With PBE0@PBE, we obtain for SnGeSeTe [Pm, no. 6] a calculated band gap of 1.25 eV. Calculations on RuWO4(100) surface [Cmmm, no. 65] (13.5 Å film) with PBE yield a workfunction of 5.59 eV. Calculations on InGa2Al2Sb5 [Imm2] with PBE yield a frequency of the lowest Γ-point optical mode (negative values denote imaginary frequencies) of 38.84 cm⁻¹. With PBE, we obtain for a Sr dopant on a La site (SrLa) (4-fold site) in La3Si2 [P4/mbm, no. 127] (1 in 18) a substitution energy E_sub of 0.29 eV. Calculations on InNi2Sb [Pmn2_1, no. 31] with PBE yield an enthalpy of formation of -0.15 eV atom⁻¹. Calculations on 4H-Ge(0001) surface [P6_3/mmc, no. 194] (13.2 Å film, hydrogen-capped) with MACE-MPA-0 (machine-learned potential) yield a surface energy referenced to the bulk and molecular H2 of 0.295 J/m2. With LDA, we obtain for rock-salt TiN [Fm-3m, no. 225] a near-Fermi-level density of states (DOS, window half-width ≈ 0.4 eV) of 0.428 states/eV per atom. Calculations on a neutral O vacancy (VO) (site 2 of 2) in ZrHfGe2O8 [I-4, no. 82] (24-atom cell, from the pure elements) with PBE yield an E_form of 3.81 eV. With PBE+D3(BJ), we obtain for a two-dimensional structure of Pt2HfSe6 [C2/m, no. 12] (1 layer) a cleavage energy Ecl of 0.50 J/m2. Calculations on a two-dimensional structure of GaInSe2 [P6_3mc, no. 186] (1 layer) with LDA (remark: doubtful) yield a conduction band minimum below the vacuum level of 4.46 eV. Calculations on the (010) surface of InGaAlAs3 [Imm2] (8.3 Å film) with PBE0@PBE yield a calculated band gap of 2.39 eV. Calculations on the (110) surface of ThPdSn [F-43m] (9.5 Å film) with r2SCAN yield an average nearest-neighbor distance ⟨dNN⟩ of 2.806 Å, a film thickness measured between the outermost atomic centers of 7.307 Å and a smallest interatomic separation of 2.756 Å. With PBE, we obtain for Ag3SbSe3 [R3c, no. 161] a unit-cell edge length a of 11.51 Å, a c of 9.507 Å, a density ρ of 6.236 g/cc, an average nearest-neighbor distance ⟨dNN⟩ of 2.570 Å and an average bond length from Sb to its 3 closest atoms of 2.645 Å. Calculations on a sheet of Sn2SeS3 [P-3m1] (3 layers) with PET-OMat-S+D3(BJ) (machine-learned potential) yield a cleavage energy Ecl of 0.34 J/m2. With PBE, we obtain for a neutral Ga interstitial in In5GaP6 [P3m1] (36-atom cell) a maximum displacement of a host atom from its unrelaxed position of 0.098 Å. Calculations on InScN2 [Pmm2, no. 25] with SevenNet-l3i5 (machine-learned potential) yield an enthalpy of formation of -0.81 eV atom⁻¹. Calculations on Mo2SSe3 [P2/m, no. 10] with HSE06@PBE yield a calculated smallest valence-to-conduction band gap at the same k-point of 1.555 eV. With PET-MAD-S 1.6 (machine-learned potential), we obtain for a two-dimensional structure of BiInSb4Se6Te3 a mixing enthalpy ΔH_mix with respect to Bi2Sb4Se6Te3 and In2Sb4Se6Te3 in the same 2D structure of 1.276 meV/atom. Calculations on a slab cut parallel to the (001) plane of FeB (about 7 Å thick, with Ga for the outermost B) with LDA yield a near-Fermi-level density of states (DOS, window half-width ≈ 0.2 eV) of 0.750 states/eV per atom, a spin polarization around the Fermi energy of -42.61 % and a maximum local spin moment of 1.511 Bohr magnetons. With LDA, we obtain for a two-dimensional structure of Cu2SeTe [Pmm2, no. 25] (1 layer) a calculated band gap of 0.00 eV. With LDA, we obtain for a Ge dopant on a Bi site (GeBi) in matlockite-type BiOI (1 in 8) a net magnetic moment of the simulation cell (spin only) of 1 Bohr magnetons and a maximum local spin moment of 0.379 Bohr magnetons. Calculations on a neutral Sb vacancy (VSb) (next to 3 Al and 1 In) in Al2In4P3Sb3 [P3m1, no. 156] (36-atom cell, from the pure elements) with vdW-DF-C09 (remark: doubtful: it includes the strain energy of another functional's geometry) yield an E_form of 2.85 eV. With PBE, we obtain for the (110) surface of MgLiBi [F-43m] (11.6 Å film) (remark: doubtful: the cells may differ in a second way, such as a distortion that only some of them made, so their differences needn't come from the stated change) a near-Fermi-level density of states (DOS, window half-width ≈ 0.2 eV) of 0.040 states/eV per atom. Calculations on the (010) surface of cotunnite-type CaH2 [Pnma] (5.4 Å film) with PBE yield a calculated smallest valence-to-conduction band gap at the same k-point of 3.352 eV. Calculations on α-ZrSi(100) surface [Pnma, no. 62] (3.5 Å film) with PBEsol yield a γ_surf of 2.55 J/m2. As measured, GaS (P63/mmc) has an ionisation energy of 6.5 eV. With vdW-DF2, we obtain for a two-dimensional structure of β-GaS [P6_3/mmc, no. 194] (2 layers) an ionization potential (IP) of 6.25 eV. In experiments on CdSe (P63mc), the volume is 28.05 Å³/atom (diffraction). Calculations on CdSe [Fm-3m] with PBEsol yield a volume per atom of 22.4 A^3/atom. Calculations on a Cd dopant on a Cu site (CdCu) (site 4 of 4) in Cu7Pd [Pmmm, no. 47] (14.3% Cd) with TPSS yield a near-Fermi-level density of states (DOS, window half-width ≈ 0.4 eV) of 0.301 states/eV per atom. With rSCAN, we obtain for a Ge dopant on a P site (GeP) in CuBaP [P6_3/mmc, no. 194] (1 in 8) a near-Fermi-level density of states (DOS, window half-width ≈ 0.4 eV) of 0.220 states/eV per atom. With r2SCAN, we obtain for a neutral Se vacancy (VSe) in Zn2Mg2S3Se [P3m1, no. 156] (32-atom cell) a calculated maximum gap around the Fermi energy of 2.011 eV and a calculated ε(lowest unoccupied) − ε(highest occupied) of 2.011 eV. Experimentally, bulk Ge2SSe (alloy, Pnma) has a band gap of 1.38 eV (polarised absorption and photoreflectance). Calculations on a sheet of Ge2SSe [Pmc21] (3 layers) with HSE06@PBE yield a calculated band gap of 1.49 eV. Calculations on scheelite-type VYO4 with PBE (remark: doubtful: it includes the strain energy of another functional's geometry) yield an enthalpy of formation of -2.96 eV atom⁻¹.